Calculated properties

According to r²SCAN+rVV10, KNH2 (space group P21/m) has a density of 1.80 g/cm^3, an E_compound − E_competing phases of -104 meV atom⁻¹ and an atomisation energy per atom of 3.05 eV atom⁻¹. Measurements on it find a density of 1.64 g/cm³ (298 K). At the HSE level, Cs2LiInF6 (space group Fm-3m) (remark: without LO-TO splitting) shows a highest-frequency Γ mode without LO–TO splitting of 456 cm^-1. At the r²SCAN+rVV10 level, orthorhombic NbPS (space group Immm) shows a mean atomic volume of 16.2 Å³ per atom. As measured, NbPS (Immm) has a volume of 16.08 Å³/atom (diffraction). At the HSE level, rhombohedral AgMgF3 (space group R-3c) shows a calculated E_g of 4.29 eV. At the HSE level, cubic RhPS (space group P2_13) shows a magnetization M of 0.00 Bohr magnetons per atom. At the r²SCAN level, tetragonal ScRhH (space group P4/mmm) shows a r2SCAN resistivity of a square wire of width 8 nm at 300 K of 5.0 uOhm cm. At the phonons alone in r²SCAN, at 300 K level, cubic Pt2CuZn (space group Fm-3m) shows an electronic mean free path ℓ at T = 300 K of 62.4 nm. At the HSE level, orthorhombic ordered In0.5Ga0.5Cl2 (space group Pnna) shows a calculated minimum direct band gap of 4.09 eV. According to r²SCAN, Li2O2 (space group Immm) has a density of 2.33 g/cm^3 and an atomisation energy per atom of 3.70 eV atom⁻¹. In the lab, Li2O2 (P63/mmc) shows a density of 2.31 g/cm³. According to r²SCAN, triclinic Lu2Zr3O9 (space group P1) has a magnetization M of 0.00 Bohr magnetons per atom. At the GW (G0W0 from r²SCAN) level, Janus SnSeS (space group P3m1) shows a calculated E_g of 1.81 eV. As measured, SnSeS (alloy, P-3m1) has a band gap of 1.59 eV (nanostructure, diffuse reflectance). At the r²SCAN level, AlB2-type magnesium diboride (space group P6/mmm) shows an intrinsic resistivity at 300 K of 6.4 uOhm cm. Experimentally, MgB2 (P6/mmm) has a resistivity of 9.6 μΩ cm (polycrystal, 300 K). At the r²SCAN level, monoclinic Na2V3O6F5 (space group Cc) shows a ΔH_f of -2.74 eV atom⁻¹. According to r²SCAN, tetragonal CaTc2Si2 (space group I4/mmm) has a shear modulus G of 43.8 GPa and a Young's modulus E of 118 GPa. At the BEEF-vdW level, trigonal GaThSbO6 (space group P312) shows a mean atomic volume of 13.4 Å³ per atom. At the an independent-particle absorption spectrum (r²SCAN+rVV10, shifted to HSE06's gap) level, monoclinic ordered GeI0.5Cl1.5 (space group Pm) shows a Δn(589 nm) of 0.358, a refractive index n (λ = 589 nm) of 2.36 and a calculated optical absorption edge minus bandgap of 0.05 eV.